DFT results

AtBr3 (Cmc21) by PET-MAD-S 1.6+D3(BJ) (machine-learned potential) (remark: doubtful: it relaxed to a cell whose proportions differ from the given one's by over 8%) => volume per atom 36.2 A^3/atom
inverse perovskite Ba3GeO (Pnma) by GGA-PBEsol => volume per atom 29.8 A^3/atom
BeRu2Cr (Fm-3m) by GGA-PBEsol => volume per atom 11.6 A^3/atom
Ag3Zr2 (I4/mmm) by EAM (force field) (remark: doubtful: it relaxed to a cell whose proportions differ from the given one's by over 8%) => volume per atom 19.8 A^3/atom
LaIrSn (P-62m) by r²SCAN => volume per atom 23.1 A^3/atom
Sn2Sr5 (C2/c) by GGA-PBEsol => volume per atom 40.7 A^3/atom
LuSc5IrO12 (P1) by r²SCAN => volume per atom 11.6 A^3/atom
ZnCuS2 (P-4m2) by PBEsol+D3(BJ) => volume per atom 17.6 A^3/atom
Al2Rb2Se3S (Pm) by PET-MAD-S 1.6 (machine-learned potential) => volume per atom 34.8 A^3/atom
TaN (P-62m) by r²SCAN => volume per atom 11.4 A^3/atom [experimental value: volume = 11.34 Å³/atom (diffraction)]
AlAu2 (Fmmm) by GAM => volume per atom 17.1 A^3/atom
Zr2Ti3Ge4 (P21/c) by SevenNet-0 (machine-learned potential) => volume per atom 17.4 A^3/atom
FeTaB4 (P6/mmm) by PET-OMat-S (machine-learned potential) => volume per atom 8.1 A^3/atom
Mg2Ge2P3Sb (C2) by GGA-PBEsol => volume per atom 23.9 A^3/atom
NiPd5Si3 (Amm2) by r²SCAN => volume per atom 13.7 A^3/atom
Ga3In3NP4As (P1) by PET-OMAD-S (machine-learned potential) => volume per atom 21.2 A^3/atom